{"compound": "germanium oxide", "space_group": "I41/amd, No. 141", "method": "GGA-PBEsol", "volume per atom [Å^3/atom]": 10.5, "experiment": "GeO2 (P42/mnm): volume 9.26 Å³/atom (diffraction)"}
{"compound": "InAl7", "space_group": "P4/mmm, No. 123", "method": "PET-OMat-S (machine-learned potential)", "volume per atom [Å^3/atom]": 17.9}
{"compound": "Na2BiSbO4", "space_group": "P1, No. 1", "method": "GGA-PBE", "volume per atom [Å^3/atom]": 16.2}
{"compound": "molybdenum phosphide", "space_group": "P63/mmc, No. 194", "method": "GGA-PBEsol", "volume per atom [Å^3/atom]": 14.1, "experiment": "MoP (P-6m2): volume 14.35 Å³/atom (diffraction)"}